Formula	Symmetry	Method	Remark	Result	experimental value
double perovskite IrMgCa<sub>2</sub>O<sub>6</sub>	-	DFT-r2SCAN	-	cohesive energy with spin-orbit coupling 5.26 eV/atom	-
Cs2Pt3Po4	Fmmm	r²SCAN+rVV10	-	electrons per atom (filled shells, Cs 5p) 6.0; band centre from the valence band top (filled shells, Cs 5p) -9.53 eV; electrons per atom (filled shells, Pt 5d) 9.1; band centre from the valence band top (filled shells, Pt 5d) -2.67 eV; electrons per atom (filled shells, Po 6p) 4.3; band centre from the valence band top (filled shells, Po 6p) -3.07 eV	-
Rh<sub>5</sub>Fe<sub>4</sub>	I4/mmm	DFT-r2SCAN	-	permittivity at 633 nm (ε1) -6.7; permittivity at 633 nm (ε2) 35	-
Ir<sub>3</sub>BaSi<sub>7</sub>	R-3c	DFT-r2SCAN	-	absorption of a small sphere in water (400 to 700 nm) 7.1 μm²/μm³; absorption of a small sphere in water (700 to 1350 nm) 3.6 μm²/μm³	-
Mo<sub>2</sub>PuLi<sub>2</sub>O<sub>10</sub>	P-1	DFT-r2SCAN	-	electron mass (at 2° from b) 10 m_e; electron mass (at 21° from c) 35 m_e	-
K<sub>2</sub>RbSbF<sub>6</sub>	R3	DFT-r2SCAN	-	energy above hull 48 meV/atom; cohesive energy 3.83 eV/atom; density 3.44 g/cm³; formation energy with spin-orbit coupling -2.796 eV/atom	-
rutile ZnF<sub>2</sub>	P4<sub>2</sub>/mnm	DFT-r2SCAN	-	elastic constant (C11) 133 GPa; elastic constant (C12) 105 GPa; elastic constant (C13) 97.6 GPa; elastic constant (C33) 206 GPa; elastic constant (C44) 37.7 GPa; elastic constant (C66) 85.8 GPa	C11 = 125.5 GPa, C12 = 91.8 GPa, C13 = 83 GPa, C33 = 192.2 GPa, C44 = 39.5 GPa, C66 = 80.7 GPa
Cu2S	P43212	DFT-r2SCAN	-	calculated least direct gap 1.11 eV	Cu2S (γ): smallest direct gap = 1.83 eV (film, 300 K, transmission and reflection)
Ga<sub>3</sub>Pt<sub>4</sub>CrSr<sub>2</sub>	P-4m2	DFT-r2SCAN	-	field gradient Vzz (Sr) 2.14 ×10²¹ V/m²; field gradient's asymmetry (Sr) 0.50; quadrupole coupling size (Sr) 15.8 MHz; highest NQR line (Sr) 2.57 MHz; field gradient Vzz (Cr) 0.21 ×10²¹ V/m²; field gradient's asymmetry (Cr) 0.00	-
Fe<sub>2</sub>TlRbCl<sub>8</sub>	C2/m	r²SCAN+U+rVV10	-	field gradient Vzz (Fe) -2.00 ×10²¹ V/m²; field gradient's asymmetry (Fe) 0.38	-
Ba3DyInS6	R-3c	DFT-HSE06	4f levels left out	calculated least direct gap 3.64 eV	-
Bi<sub>4</sub>In<sub>2</sub>CaSr<sub>2</sub>	C2/m	r²SCAN+rVV10	metallic, and in good metals electrons carry most of the heat	bulk over shear modulus 2.58; longitudinal sound speed 2.39 km/s; transverse sound speed 1.21 km/s; mean sound speed 1.35 km/s; Debye temperature 126 K; minimum lattice thermal conductivity 0.26 W/(m K)	-
Ti<sub>2</sub>Bi<sub>2</sub>Sr<sub>2</sub>OF<sub>2</sub>	I4/mmm	DFT-r2SCAN	-	quadrupole coupling size (Bi) 159 MHz; highest NQR line (Bi) 25.8 MHz; field gradient Vzz (Ti) 6.28 ×10²¹ V/m²; field gradient's asymmetry (Ti) 0.05; quadrupole coupling size (Ti) 37.5 MHz; highest NQR line (Ti) 8.04 MHz	-
TiHfC	Pmmn	DFT-r2SCAN	-	absorption of a small sphere in water (400 to 700 nm) 16 μm²/μm³; absorption of a small sphere in water (700 to 1350 nm) 6.5 μm²/μm³	-
C38H30Ge2O2Pt	P-1	r²SCAN+rVV10	-	energy above hull 223 meV/atom; cohesive energy 5.25 eV/atom; density 1.87 g/cm³; formation energy with spin-orbit coupling 0.000 eV/atom	-
VNiB2	Pnma	DFT-r2SCAN	-	electrons per atom (filled shells, V 3d) 3.9; band centre from the Fermi level (filled shells, V 3d) -2.65 eV; electrons per atom (filled shells, Ni 3d) 8.7; band centre from the Fermi level (filled shells, Ni 3d) -2.88 eV; electrons per atom (filled shells, B 2p) 2.7; band centre from the Fermi level (filled shells, B 2p) -5.15 eV	-